r2SCAN+rVV10 run on MoRe2Te4 (P1, triclinic) finished: calculated direct gap E_g^dir = 0.89 eV, calculated electronic band gap E_g with SOC included = 0.44 eV
r2SCAN+rVV10 run on ordered RaSe0.5S0.5 (R-3m, rhombohedral) finished: calculated direct gap E_g^dir = 2.61 eV, calculated electronic band gap E_g with SOC included = 2.41 eV
GW (G₀W₀@r2SCAN) run on KNbS2 (P63/mmc) finished: calculated direct gap E_g^dir = 1.75 eV, quasiparticle renormalization factor Z at the VBM = 0.74, quasiparticle renormalization factor Z at the CBM = 0.76, calculated electronic band gap E_g with SOC included = 1.37 eV, calculated smallest direct gap including spin–orbit coupling (SOC) = 1.69 eV
HSE06 run on Li3Sc3TiSe8 (R-3m, rhombohedral) finished: calculated direct gap E_g^dir = 1.37 eV, calculated electronic band gap E_g with SOC included = 1.21 eV, calculated smallest direct gap including spin–orbit coupling (SOC) = 1.21 eV
HSE06 run on BaSr5S6 (C2/m, monoclinic) finished: calculated direct gap E_g^dir = 3.74 eV, calculated electronic band gap E_g with SOC included = 3.32 eV
HSE06 run on calcium nitride chloride (R-3m, rhombohedral) finished: calculated direct gap E_g^dir = 3.51 eV, calculated electronic band gap E_g with SOC included = 3.51 eV
HSE06 run on Li2CrPoO6 (R3) finished: calculated direct gap E_g^dir = 2.58 eV, calculated electronic band gap E_g with SOC included = 2.37 eV, calculated smallest direct gap including spin–orbit coupling (SOC) = 2.50 eV
HSE06 run on C8H10CuNS (R3, rhombohedral) finished: calculated direct gap E_g^dir = 3.63 eV, calculated electronic band gap E_g with SOC included = 3.42 eV
HSE06 run on C15H15NO2 (P-1, triclinic) finished: calculated direct gap E_g^dir = 2.39 eV, calculated electronic band gap E_g with SOC included = 2.35 eV
HSE06 run on LuCoH3 (Cmcm, orthorhombic) finished: calculated direct gap E_g^dir = 1.01 eV
HSE06 run on BaSrTiSe4 (P21/m) finished: calculated direct gap E_g^dir = 2.60 eV, calculated electronic band gap E_g with SOC included = 2.56 eV
HSE06 run on Sr2WN3 (P-1, triclinic) finished: calculated direct gap E_g^dir = 1.75 eV, calculated electronic band gap E_g with SOC included = 1.72 eV, calculated smallest direct gap including spin–orbit coupling (SOC) = 1.76 eV
r²SCAN run on Rb2PbCeO4 (P2/m, monoclinic) finished: calculated direct gap E_g^dir = 1.68 eV, calculated electronic band gap E_g with SOC included = 1.44 eV
r²SCAN run on Mg3B7O13Cl (F-43c) finished: calculated direct gap E_g^dir = 6.91 eV
GW (G₀W₀@r2SCAN) run on PtP2O6 (Pmna, orthorhombic) finished: calculated direct gap E_g^dir = 5.71 eV, quasiparticle renormalization factor Z at the VBM = 0.80, quasiparticle renormalization factor Z at the CBM = 0.81, calculated electronic band gap E_g with SOC included = 5.39 eV, calculated smallest direct gap including spin–orbit coupling (SOC) = 5.46 eV
r2SCAN+rVV10 run on C32H36Al2Cl2CrN2S2 (P-1, triclinic) finished: calculated direct gap E_g^dir = 2.51 eV
HSE06 run on PbAcO2Cl (I4mm, tetragonal) finished: calculated direct gap E_g^dir = 4.16 eV, calculated electronic band gap E_g with SOC included = 3.47 eV, calculated smallest direct gap including spin–orbit coupling (SOC) = 3.97 eV
HSE06 run on YFeSbO6 (P312) finished: calculated direct gap E_g^dir = 1.88 eV, calculated electronic band gap E_g with SOC included = 1.74 eV
HSE06 run on h-lutetium manganite (P63cm, hexagonal) finished: calculated direct gap E_g^dir = 2.64 eV [experiment: LuMnO3 (P63cm): smallest direct gap = 1.5 eV (film, direct Tauc plot)]
HSE06 run on Na3ErBi2Se6 (C2/m) (remark: 4f levels left out) finished: calculated direct gap E_g^dir = 2.63 eV
HSE06 run on NaLi2RhCl6 (R3, rhombohedral) finished: calculated direct gap E_g^dir = 3.48 eV, calculated electronic band gap E_g with SOC included = 3.45 eV
HSE06 run on C12H14CuF3O2 (P-1, triclinic) finished: calculated direct gap E_g^dir = 3.47 eV, calculated electronic band gap E_g with SOC included = 3.44 eV
HSE06 run on Li3SrOsN3 (R-3, rhombohedral) finished: calculated direct gap E_g^dir = 0.97 eV
HSE06 run on CaZr(PO4)2 (C2/m, monoclinic) finished: calculated direct gap E_g^dir = 5.54 eV, calculated electronic band gap E_g with SOC included = 5.54 eV
r2SCAN+rVV10 run on RbTl2HoBr6 (R3, rhombohedral) (remark: 4f levels left out) finished: calculated direct gap E_g^dir = 4.41 eV
HSE06 run on UCmO4 (R-3m, rhombohedral) finished: calculated direct gap E_g^dir = 2.87 eV
r²SCAN run on Ac6OsO12 (R-3) finished: calculated direct gap E_g^dir = 0.38 eV, calculated electronic band gap E_g with SOC included = 0.32 eV
HSE06 run on Rb2AgAlSb2 (Ibam, orthorhombic) finished: calculated direct gap E_g^dir = 0.84 eV, calculated electronic band gap E_g with SOC included = 0.68 eV, calculated smallest direct gap including spin–orbit coupling (SOC) = 0.70 eV
HSE06 run on K2ZrRe2N6 (C2/m, monoclinic) finished: calculated direct gap E_g^dir = 2.07 eV, calculated electronic band gap E_g with SOC included = 1.40 eV, calculated smallest direct gap including spin–orbit coupling (SOC) = 2.04 eV
r2SCAN+rVV10 run on Rb3CeAc2Te6 (C2/m, monoclinic) finished: calculated direct gap E_g^dir = 1.08 eV, calculated electronic band gap E_g with SOC included = 1.02 eV
HSE06 run on Cs2KAmCl6 (Fm-3m, cubic) finished: calculated direct gap E_g^dir = 3.20 eV
HSE06 run on ordered Mg0.2Hg0.8Se (P3m1, trigonal) finished: calculated direct gap E_g^dir = 0.22 eV, calculated electronic band gap E_g with SOC included = 0.11 eV, calculated smallest direct gap including spin–orbit coupling (SOC) = 0.11 eV